First-principles data

PBE+D3(BJ) gives P substituting for S (next to 3 Mo) in TiMoS4 (P-6m2) (1 in 16) a lattice constant a of 3.232 Å, a lattice constant c of 11.64 Å, a mean distance from the doped site to its 3 nearest neighbours of 2.426 Å and a change in volume per atom of -0.957 %.
GGA-PBE predicts that Ge substituting for Al in FeAl2B6 (R-3m) (6.25% Ge) has a lattice constant a of 5.169 Å, a lattice constant c of 9.655 Å, a mean distance from the doped site to its 12 nearest neighbours of 2.411 Å and a change in volume per atom of 0.849 %.
GGA-PBEsol predicts that ordered GaP$_{0.5}$As$_{0.5}$ (P3m1) has a lattice constant a of 3.909 Å and a lattice constant c of 19.34 Å.
DFT-LDA predicts that ilmenite CdSnO$_{3}$ has a lattice constant a of 5.438 Å and a lattice constant c of 14.73 Å. In the lab, CdSnO3 (R-3) shows a = 5.453, c = 14.96 Å (ilmenite, 298 K).
GGA-PBEsol gives TiNiGe (Pnma) a lattice constant a of 6.183 Å, a lattice constant b of 3.705 Å, a lattice constant c of 7.076 Å, a density of 7.343 g/cm³, a mean distance to the nearest neighbour of 2.424 Å and a shortest distance between two atoms of 2.341 Å. When it is measured, a = 6.244, b = 3.747, c = 7.147 Å (powder, experimental cell quoted from ICSD 53862, on the paper's own axes) and the density is 7.11 g/cm³ (NiTiSi type, 293 K, X-ray density, X-ray diffraction).
GGA-PBE gives ordered AgAl$_{0.5}$Ga$_{0.5}$Se$_{2}$ (I$\bar{4}$) a lattice constant a of 6.038 Å and a lattice constant c of 11.19 Å.
r²SCAN predicts that a substitutional B impurity at the C site (BC) (site 2 of 4) in NbSi$_{3}$C$_{4}$ (P3m1) (1 in 16) has a lattice constant a of 3.146 Å, a lattice constant c of 10.66 Å, a mean distance from the doped site to its 4 nearest neighbours of 2.072 Å and a change in volume per atom of 0.570 %.
GGA-PBE predicts that InAlPBi (Cm) has a lattice constant a of 7.592 Å, a lattice constant b of 4.383 Å, a lattice constant c of 7.561 Å, a density of 5.348 g/cm³, a mean distance to the nearest neighbour of 2.532 Å and a mean distance from P to its 4 nearest neighbours of 2.583 Å.